{"formula": "(1 1 0)-oriented BaSn₂Te₃ surface", "sg": "#26", "case": "8.2 Å thin film", "xc": "BEEF-vdW", "VBM depth below vacuum [eV]": 4.60}
{"formula": "RuCo₂Rh₃Al₆", "sg": "#25", "xc": "MACE-MPA-0 (machine-learned potential)", "Θ_D (elastic) [K]": 557.8}
{"formula": "Hf₂GeAs₃", "sg": "#115", "case": "neutral vacant Ge site, pure-element reservoirs, 24-atom supercell", "xc": "DFT (PBEsol)", "formation energy E_f [eV]": 0.46}
{"formula": "(1 0 0)-oriented La₂PdO₂ surface", "sg": "#139", "case": "7.9 Å thin film", "xc": "HSE06 hybrid DFT", "E_vac − E_CBM [eV]": 2.24}
{"formula": "Bi₂OS₂", "sg": "#12", "case": "freestanding sheet, 1 monolayer", "xc": "HSE06+D3", "calculated minimum direct band gap [eV]": 2.845, "experimental value": "Bi2OS2 (P4/nmm): optical gap = 0.99 eV (from a Tauc plot that assumes a direct transition, at an unstated temperature, by diffuse reflectance, on a powder)"}
{"formula": "ScAgV₂O₇", "sg": "#5", "case": "Mo-on-vanadium substitution, on 1 of 6 sublattice sites", "xc": "DD-RSH-CAM", "calculated gap between the highest occupied and lowest unoccupied levels [eV]": 3.105, "total spin moment m_s of the cell [μ_B]": 1, "maximum site-projected spin moment [μ_B]": 0.807}
{"formula": "YAuCuSi₂", "case": "(100) thin film, ~10 Å thick, outermost Au replaced by Pd", "xc": "HSE06 hybrid DFT", "DOS near E_F (about ±0.2 eV) [states/eV per atom]": 0.249}
{"formula": "Zn4S2SeTe", "sg": "P3m1", "case": "neutral Te vacancy (site 1 of 2), 48-atom cell, from the pure elements", "xc": "DFT-LDA", "remark": "doubtful: it includes the strain energy of another functional's geometry", "formation energy E_f [eV]": 2.56}
{"formula": "La₂MoO₆", "sg": "#142", "xc": "DFT (PBEsol)", "formation enthalpy [eV atom⁻¹]": -2.99}
{"formula": "Ir2PdGa3", "sg": "P4/mmm", "case": "(110) surface, 10.3 Å film", "xc": "HISS", "DOS near E_F (about ±0.2 eV) [states/eV per atom]": 0.242}
{"formula": "Ba4PdAu3", "sg": "Pmm2", "xc": "DFT (PBEsol)", "atomic volume [Å^3/atom]": 31.2}
{"formula": "(1 1 0)-oriented RuIr₄Co₃ surface", "sg": "#123", "case": "7.5 Å thin film", "xc": "r2SCAN+rVV10", "remark": "doubtful: it includes the strain energy of another functional's geometry", "surface energy [J/m^2]": 3.18}
{"formula": "K₃Ag₂AuAs₂", "sg": "#12", "xc": "PET-OMat-S (machine-learned potential)", "atomic volume [Å^3/atom]": 28.9}
{"formula": "Ti₆In₂Se", "sg": "#225", "xc": "WC", "remark": "doubtful: the gap is so narrow that the bands may be crossed or inverted", "calculated band gap [eV]": 0.10}
{"formula": "Zr₄SnS₈", "sg": "#166", "case": "Ta-on-Zr substitution (site 1 of 2), on 1 of 8 sublattice sites", "xc": "HSE06 hybrid DFT", "DOS near E_F (about ±0.4 eV) [states/eV per atom]": 0.319}
{"formula": "Zr₅Zn₄Ga", "sg": "#123", "xc": "DFT (PBEsol)", "remark": "without LO-TO splitting", "maximum zone-center phonon frequency (no LO-TO splitting) [cm-1]": 213}
{"formula": "(112̄0)-oriented UCu₂P₂ surface", "sg": "#164", "case": "3.8 Å thin film", "xc": "r2SCAN meta-GGA", "DOS near E_F (about ±0.2 eV) [states/eV per atom]": 0.505, "near-E_F spin polarization [%]": 44.54, "maximum site-projected spin moment [μ_B]": 2.167}
{"formula": "Zr4GaSi", "sg": "I422", "xc": "SG4", "DOS near E_F (about ±0.4 eV) [states/eV per atom]": 0.880}
{"formula": "MgLa2", "sg": "I4/mmm", "case": "Y substituting for La, 1 in 18", "xc": "r2SCAN meta-GGA", "DOS near E_F (about ±0.4 eV) [states/eV per atom]": 1.159}
{"formula": "Sc₃In₂AlN₆", "sg": "#10", "case": "C-on-N substitution (next to 4 In and 2 Sc), 8.33% C-doped", "xc": "revPBE0", "calculated widest DOS gap near the Fermi level E_F [eV]": 0.711, "calculated gap between the highest occupied and lowest unoccupied levels [eV]": 0.000, "total spin moment m_s of the cell [μ_B]": 1, "maximum site-projected spin moment [μ_B]": 0.310}
{"formula": "Co₃N", "sg": "#182", "case": "Si-on-Co substitution, on 1 of 18 sublattice sites", "xc": "r2SCAN meta-GGA", "DOS near E_F (about ±0.4 eV) [states/eV per atom]": 0.854, "near-E_F spin polarization [%]": -53.62, "total spin moment m_s of the cell [μ_B]": 21.67, "maximum site-projected spin moment [μ_B]": 2.002}
{"formula": "Mo₉Pt₂Ag", "sg": "#10", "xc": "r2SCAN+D3(BJ)", "DOS near E_F (about ±0.4 eV) [states/eV per atom]": 0.731}
{"formula": "CaZnO₂", "sg": "#62", "case": "neutral vacant O site (6-fold site), calculated in a cell of 32 atoms", "xc": "HSE06 hybrid DFT", "calculated widest DOS gap near the Fermi level E_F [eV]": 2.516, "calculated gap between the highest occupied and lowest unoccupied levels [eV]": 2.516}
{"formula": "BaMg₂Sn₂", "sg": "#129", "xc": "HSE06 hybrid DFT", "remark": "doubtful: it includes the strain energy of another functional's geometry", "formation enthalpy [eV atom⁻¹]": -0.55}